Calculated properties

## ordered PbHf0.5Ti0.5O3 [Pmm2]
GW (G0W0@PBEsol) results
calculated E_g: 3.71 eV

## cubic perovskite lead metastannate [Pm-3m], at 3 GPa
GW (G0W0@PBE) results
calculated E_g: 2.50 eV
lab value: PbSnO3 (Fd-3m) at ambient pressure: band gap 2.8 eV (powder, UV-vis diffuse reflectance)

## ordered ReS0.5SeTe0.5 [P3m1]
rSCAN results
remark: doubtful: it includes the strain energy of another functional's geometry
ΔH_f: -0.08 eV/atom

## AuSb2 [Fm-3m]
DFT (r2SCAN) results
remark: without LO-TO splitting
highest phonon wavenumber at q = 0 (without LO–TO splitting): 95 cm-1

## CsAu3AsCl [P3m1], on the lattice of CsAu3PCl
DFT (PBE) results
avg. NN distance r_NN: 2.659 Å
mean bond length between the As site and its 3 nearest neighbours: 2.414 Å

## PdHgPb4 [I422], +1% uniaxial strain along [001]
DFT (PBE) results
volume: 27.1 Å³ per atom

## ordered W0.5Mo0.5S2 [P-6m2], +1.5% biaxial strain in the (0001) plane
GFN1-xTB (tight binding) results
remark: doubtful: it relaxed to a cell whose proportions differ from the given one's by over 8%
electron effective mass m*: 0.80 m₀

## Zr2SiO3 [P-6m2]
DFT (PBEsol) results
ΔH_f: -1.99 eV/atom

## TlYS2 [R-3m]
DFT (PBEsol) results
crystal density: 5.925 g/cm^3
avg. NN distance r_NN: 2.839 Å
a: 3.961 Å
cell length c: 22.11 Å
mean bond length between the Y site and its 6 nearest neighbours: 2.728 Å
lab value: a = 4.04, c = 22.47 Å (alpha-NaFeO2 type)

## In4ScSbAs5N [P3m1], on the lattice of In4ScAlAs5N
DFT (LDA) results
N(E) within ~0.4 eV of E_F: 0.264 states/eV per atom

## barium iron tantalate [P4/mmm], -1.5% uniaxial strain along [110]
DFT (PBEsol) results
remark: not the ground state
volume: 13.0 Å³ per atom

## Na2ZnMnO4 [P-6m2]
PW91 results
N(E) within ~0.2 eV of E_F: 0.540 states/eV per atom

## Ta2O5 [Cmmm], +4.5% biaxial strain in the (001) plane
DFT (PBE) results
calculated E_g: 2.05 eV
lab value: unstrained Ta2O5 (Amm2): band gap 4.0 eV (powder, diffuse reflectance)

## TiMo3N4 [P-6m2], -0.75% biaxial strain in the (0001) plane
DFT (PBE) results
N(E) within ~0.2 eV of E_F: 0.441 states/eV per atom
E_strain: 2.316 meV/atom
avg. in-plane stress (+ = tension): -4.909 GPa

## YScTa2O8 [C2]
DFT (PBE) results
remark: doubtful: it includes the strain energy of another functional's geometry
ΔH_f: -3.22 eV/atom

## ordered Hf0.5Ti0.5O2 [P4/nbm], -2.4% biaxial strain in the (001) plane, other dimensions held
DFT (PBEsol) results
avg. in-plane stress (+ = tension): -14.38 GPa